Mg3Zn2Te5 [I-4m2] (under uniaxial strain of +2.25% in the [001] direction, other dimensions fixed) was studied in hybrid DFT (HSE06), where its theoretical smallest direct gap equals 2.530 eV.

Within DFT (r2SCAN), AgCNS [R3m] (+1.5% uniaxial strain along [1-100], other dimensions held) is found to have a theoretical band gap of 2.6 eV. When AgCNS (C2/c) is measured, the band gap is 3.4 eV (powder, nanostructure, diffuse reflectance).

AgSn2 [I4/mcm] was studied in DFT (PBEsol), where its volume equals 23 Å³/atom.

Cd3S2Se [Immm] (under 1.5 GPa pressure) was studied in DFT (PBEsol), where its lowest optical phonon at the zone centre (negative if imaginary) equals 57.51 cm⁻¹.

Mg4HgTe5 [R3m] was studied in MACE-MPA-0 (machine-learned potential), where its elastic constant C44 equals 10.40 GPa, its Poisson's ratio (Hill average) equals 0.336, its longitudinal speed of sound in a polycrystal equals 3.336 km/s, its transverse speed of sound in a polycrystal equals 1.658 km/s and its elastic Debye temperature equals 169.4 K.

Within hybrid DFT (HSE06), Hg2SnGeP4 [I-4] is found to have an elastic constant C13 of 55.55 GPa, an elastic constant C33 of 103.1 GPa, an elastic constant C44 of 51.14 GPa, a Poisson's ratio (Hill average) of 0.273, a longitudinal speed of sound in a polycrystal of 4.433 km/s and a transverse speed of sound in a polycrystal of 2.479 km/s.

Li2AgBiBr6 [R3] was studied in HSE12s, where its theoretical smallest direct gap equals 4.019 eV.

Zr2PdIrCu2In2 [P-4m2] was studied in DFT (r2SCAN), where its phonon-limited resistivity at 300 K equals 64 μΩ cm.